{"formula": "Zn2PbO3", "sg": "Immm, orthorhombic", "xc": "SevenNet-0 (machine-learned potential)", "remark": "without LO-TO splitting", "highest-frequency Γ mode without LO–TO splitting [cm-1]": 476}
{"formula": "BeCd5S5Te", "sg": "P3m1, trigonal", "xc": "MACE-MPA-0 (machine-learned potential)", "remark": "without LO-TO splitting", "highest-frequency Γ mode without LO–TO splitting [cm-1]": 557}
{"formula": "GaZr4Si", "sg": "I422, tetragonal", "xc": "HSE06", "remark": "without LO-TO splitting", "highest-frequency Γ mode without LO–TO splitting [cm-1]": 306}
{"formula": "MgGa2HfN4", "sg": "P2/m", "xc": "PET-MAD-S 1.6 (machine-learned potential)", "remark": "without LO-TO splitting", "highest-frequency Γ mode without LO–TO splitting [cm-1]": 710}
{"formula": "Cr2Ta2C3", "sg": "C2/m", "xc": "MACE-MPA-0 (machine-learned potential)", "remark": "without LO-TO splitting", "highest-frequency Γ mode without LO–TO splitting [cm-1]": 673}
{"formula": "GaLi3N2", "sg": "Ia-3, cubic", "xc": "r²SCAN", "remark": "without LO-TO splitting", "highest-frequency Γ mode without LO–TO splitting [cm-1]": 759}
{"formula": "AuS2Cl", "sg": "C2221, orthorhombic", "xc": "rev-vdW-DF2", "remark": "without LO-TO splitting", "highest-frequency Γ mode without LO–TO splitting [cm-1]": 612}
{"formula": "orthorhombic SiSe2", "sg": "Ibam, orthorhombic", "case": "under biaxial strain of -1.5% in the (001) plane", "lab value": "unstrained SiSe2 (bulk chain structure of edge-sharing tetrahedra, Ibam): highest zone-centre phonon = 515 cm⁻¹ (Raman)", "xc": "rev-vdW-DF2", "remark": "without LO-TO splitting", "highest-frequency Γ mode without LO–TO splitting [cm-1]": 483}